First-principles data

## Rh₃H₈ in Pm-3m
GGA-PBEsol results
formation energy: -0.10 eV/atom

## Tl₂Cu₂HfSe₄ in C2/m
r2SCAN+rVV10 results
volume: 22.9 Å³/atom

## NaLaHgSe3 in R3m
r²SCAN results
electronic permittivity by r2SCAN: 6.89

## BePd₂S₃ in I-4m2, temperature: 300
r²SCAN results
lattice thermal conductivity in its best direction at 300 K by the Boltzmann equation in r2SCAN: 49.63 W/(m K)
lattice thermal conductivity in its worst direction at 300 K by the Boltzmann equation in r2SCAN: 19.97 W/(m K)
ratio of the best direction's lattice thermal conductivity to the worst's at 300 K by the Boltzmann equation in r2SCAN: 2.48
mean lattice thermal conductivity with one isotope of each element at 300 K by the Boltzmann equation in r2SCAN: 43.20 W/(m K)
mean width of the phonons, as a share of their frequency, at 300 K by the Boltzmann equation in r2SCAN: 0.4 %
share of the lattice thermal conductivity that is tunnelling between modes at 300 K by the Boltzmann equation in r2SCAN: 0.0 %

## Li₂BeSi in P6₃/mmc
r²SCAN results
volume: 13.9 Å³/atom

## LiMgSiPN₄ in I-4
r2SCAN+rVV10 results
formation energy: -1.21 eV/atom

## PdAu₂ in C2/m
r²SCAN results
formation energy: -0.10 eV/atom

## LiCrS₂ in P-3m1
r2SCAN+rVV10 results
largest atomic moment: 2.67 μB
magnetisation: 0.00 T
lead of parallel spins over the best other order: -14 meV per magnetic atom
expt.: ordered moment = 2.26 μB (powder, for Cr, neutron diffraction)